At the HSE06 hybrid DFT level, CuBS2 [I-42d] (+3% biaxial strain in the (110) plane) shows a calculated smallest direct gap of 2.943 eV. When unstrained CuBS2 (I-42d) is measured, the band gap is 3.61 eV (powder, UV-Vis diffuse reflectance).
At the B1WC level, Mg3CdS2Te2 [Pm] shows a calculated smallest direct gap of 1.830 eV.
According to HSE12, Na2YBiO4 [P2/m] (at 7.5 GPa) has a calculated smallest direct gap of 3.860 eV.
At the HSE06 hybrid DFT level, InTl2KBr4 [P2/m] (-1.6% biaxial strain in the (100) plane) shows a calculated smallest direct gap of 2.407 eV.